SevenNet-0 (machine-learned potential) run on GaScCu₂O₄ (P-3m1) finished: lowest zone-center optical phonon frequency (negative if imaginary) = 40.67 cm-1
PBEsol run on SbTiNbO₆ (P-1), +1% biaxial strain in the (001) plane, other dimensions held finished: harmonic mean of the directional hole effective masses = 0.938 m_e, energy difference ΔE with respect to the unstrained lattice = 1.621 meV per atom, mean in-plane normal stress in the tension-positive convention = 2.550 GPa
PBE+D3(BJ) run on BiSbS3 (R3m), on the lattice of BiSbSe3 finished: lowest zone-center optical phonon frequency (negative if imaginary) = 39.37 cm-1
PBEsol run on ordered TiSi₀.₆₂₅Ge₀.₃₇₅ (Pm), +2% biaxial strain in the (001) plane, other dimensions held (remark: doubtful) finished: energy difference ΔE with respect to the unstrained lattice = 11.87 meV per atom
WC run on GaNbC2 (P63mc), +1.5% biaxial strain in the (11-20) plane (remark: doubtful: the gap is so narrow that the bands may be inverted) finished: harmonic mean of the directional hole effective masses = 0.730 m_e
revPBE run on germanium monosulfide, nanosheet finished: conduction band minimum below the vacuum level = 3.22 eV
PBE run on ordered Ta₀.₅Nb₀.₅ (P4/nmm), -2% biaxial strain in the (001) plane finished: N(E) within ~0.2 eV of E_F = 1.435 states/eV per atom, energy difference ΔE with respect to the unstrained lattice = 10.28 meV per atom, mean in-plane normal stress in the tension-positive convention = -4.846 GPa
PBEsol run on barium tungstate (I4₁/amd) finished: calculated E_g = 4.45 eV
PBE run on CdSe, sheet finished: average in-plane Young's modulus of the sheet = 53.61 N/m
PBEsol run on ordered InP₀.₆As₀.₄ (I-4m2) (remark: doubtful: it includes the strain energy of another functional's geometry) finished: enthalpy of formation = -0.19 eV per atom
PBEsol run on Zn₅MgO₆ (P3m1) finished: enthalpy of formation = -1.67 eV per atom
LDA run on ordered Hf₁.₅Ti₁.₅N₂ (R32), at 16 GPa finished: N(E) within ~0.2 eV of E_F = 0.393 states/eV per atom
PBEsol run on NiMnSSe (Pmc2₁), -1% uniaxial strain along [100] finished: volume per atom = 17.0 Å³ per atom
PBE run on CoAuAs₂ (P-3m1) finished: N(E) within ~0.2 eV of E_F = 0.712 states/eV per atom, Fermi velocity averaged over the Fermi surface = 4.018 10⁵ m/s
r2SCAN+rVV10 run on ReSSe (R3m) finished: N(E) within ~0.2 eV of E_F = 0.938 states/eV per atom, Fermi velocity averaged over the Fermi surface = 2.383 10⁵ m/s, G_H = 12.99 GPa, E_Hill = 34.33 GPa, elastic constant C11 = 59.52 GPa, elastic constant C12 = 2.14 GPa
PET-MAD-S 1.6 (machine-learned potential) run on Ta4CN (P-3) finished: enthalpy of formation = -0.89 eV per atom
PBE run on Li2PdH4 (I4/mmm), +1.5% biaxial strain in the (001) plane finished: out-of-plane strain normal to (001) = -0.277 %
PBEsol run on La₄O₄SSe (P2/m), +1.2% biaxial strain in the (001) plane finished: harmonic mean of the directional hole effective masses = 1.100 m_e, energy difference ΔE with respect to the unstrained lattice = 2.796 meV per atom, mean in-plane normal stress in the tension-positive convention = 1.978 GPa
AM05 run on ordered Ta₀.₇₅Nb₀.₂₅W₀.₂₅Mo₀.₇₅ (Cmm2), +1% biaxial strain in the (001) plane finished: N(E) within ~0.2 eV of E_F = 0.672 states/eV per atom, energy difference ΔE with respect to the unstrained lattice = 3.363 meV per atom, mean in-plane normal stress in the tension-positive convention = 3.354 GPa
PW91 run on Pb₂Ir₃Se₂ (R-3m) (remark: doubtful: it includes the strain energy of another functional's geometry) finished: enthalpy of formation = -0.02 eV per atom
HSE06@PBE run on WSeTe (P3m1), -3.6% biaxial strain in the (0001) plane finished: calculated minimum direct band gap = 1.159 eV
PBEsol run on gamma-nickel, spins ferromagnetic finished: volume per atom = 10.4 Å³ per atom [measured: Ni (Fm-3m): volume 10.94 Å³/atom (diffraction)]
LDA run on HgTi₂C₂ (P4mm) finished: N(E) within ~0.2 eV of E_F = 0.301 states/eV per atom
LDA run on ordered Hg₀.₂₅Mg₀.₇₅S₀.₅Se₀.₅ (P3m1), -3% biaxial strain in the (11-20) plane finished: energy difference ΔE with respect to the unstrained lattice = 8.705 meV per atom, mean in-plane normal stress in the tension-positive convention = -1.727 GPa